Calculated properties

| Compound | Symmetry | Case | Method | Result | expt. |
|---|---|---|---|---|---|
| LuTa3O9 | P21/m | - | r2SCAN+rVV10 | density 9.17 g/cm³; energy above competing phases 7 meV/atom; cohesive energy 7.58 eV/atom | - |
| fergusonite YTaO4 | C2/c | - | HSE | formation energy -3.39 eV/atom | formation enthalpy = -2067 kJ/mol (powder, 298 K, oxide melt solution calorimetry) |
| CdSnGeAsP | P1 | - | HSEsol | formation energy -0.09 eV/atom | - |
| Sc2Ir6B | Fm-3m | (111) surface | GGA-PBEsol | surface energy 2.72 J/m2 | - |
| BiScS3 | Pnma | temperature: 300 | derived from AMSET without the carriers' screening of phonons (r2SCAN's bands fitted to HSE06's, with spin-orbit coupling), and from the phonons' Boltzmann equation (r2SCAN+rVV10) | peak figure of merit with holes at 600 K for the lattice scaled from 300 K 0.17 | - |
| Sc2Al3 | Fdd2 | - | G0W0 from r2SCAN | lifetime of electrons at 2 eV by G0W0 4.5 fs; inelastic mean free path of electrons at 2 eV by G0W0 1.0 nm; inelastic mean free path of electrons at 5 eV by G0W0 0.3 nm; lifetime of holes at 2 eV by G0W0 3.7 fs; inelastic mean free path of holes at 2 eV by G0W0 1.6 nm | - |
| ZrFe4Al | F-43m | - | r²SCAN | bulk modulus 132 GPa | - |
| Cs(H2SeO3)(HSeO3) | P1 | - | r2SCAN+rVV10 | bulk modulus 23 GPa | - |
| In3Te2S2 | C2/m | - | Eliashberg theory (on r2SCAN's linear response, with PBEsol's spin-orbit correction) | Sommerfeld coefficient γ in r2SCAN, with any correction for spin-orbit coupling 8.79 mJ/(mol K²); superconducting temperature by anisotropic Eliashberg theory in r2SCAN, with any correction for spin-orbit coupling 6.4 K; electron-phonon coupling λ 1.05; superconducting temperature by isotropic Eliashberg theory 6.0 K; spread of the superconducting gap over the Fermi surface in r2SCAN, with any correction for spin-orbit coupling 56 %; London penetration depth without defects in r2SCAN, with any correction for spin-orbit coupling 88 nm | - |
| Na2AuZn | C2/m | - | r²SCAN | formation energy -0.23 eV/atom | - |
| Mn5Fe5Si6 | Amm2 | - | r²SCAN | density 6.24 g/cm³; energy above competing phases 10 meV/atom; cohesive energy 4.56 eV/atom; states at Fermi level 0.55 per eV per atom | - |
| Cs2GeF6 | Fm-3m | - | HSE | volume 21.1 Å³/atom | volume = 20.18 Å³/atom (diffraction) |
| Er3ScS6 | P21/m | - | AMSET (on r2SCAN's bands) | mobility of electrons in the photodiode 23.0 cm²/(V s); mobility of holes in the photodiode 27.9 cm²/(V s) | - |
| Y4P3S | R-3m | - | r2SCAN+rVV10 | density 4.47 g/cm³; energy above competing phases 17 meV/atom; cohesive energy 5.93 eV/atom; states at Fermi level 0.20 per eV per atom | - |
| Ti2TaCo | P4/mmm | - | r2SCAN+rVV10 | formation energy -0.16 eV/atom | - |
| PrPS | Pnma | - | r2SCAN+rVV10 | bulk modulus 81 GPa | - |